DFT results

With HSE06 hybrid DFT, we obtain for chalcopyrite magnesium silicon nitride a theoretical direct gap Eg^dir of 4.96 eV. In experiments on MgSiN2 (Pna21), the smallest direct gap is 6.35 eV (film, optical transmittance).
With HSE06 hybrid DFT, we obtain for AuScO2 [P63/mmc] a theoretical direct gap Eg^dir of 3.01 eV and a theoretical electronic band gap Eg with SOC included of 2.75 eV.
Calculations on NaBaAs3O9·3H2O [P-1, #2] with r2SCAN0 yield a theoretical direct gap Eg^dir of 7.00 eV, a D_calc of 3.26 g cm⁻³ and a ΔE vs. competing phases of 32 meV atom⁻¹.
Calculations on In3GaO6 [R-3, #148] with HSE06 hybrid DFT yield a theoretical direct gap Eg^dir of 3.12 eV, a D_calc of 6.97 g cm⁻³ and a ΔE vs. competing phases of 26 meV atom⁻¹.
Calculations on Ca5(BO3)3Br [C2221] with PBE0 yield a theoretical direct gap Eg^dir of 6.78 eV, a D_calc of 3.23 g cm⁻³ and a ΔE vs. competing phases of 38 meV atom⁻¹.
Calculations on GaCr5Se8 [C2/m] with r2SCAN meta-GGA yield a theoretical direct gap Eg^dir of 0.55 eV.
With HSE06 hybrid DFT, we obtain for Li2SrSiSe4 [I-42m, #121] a theoretical direct gap Eg^dir of 2.84 eV.
With HSE06 hybrid DFT, we obtain for Mg3Se2S [Cc, #9] a theoretical direct gap Eg^dir of 3.85 eV.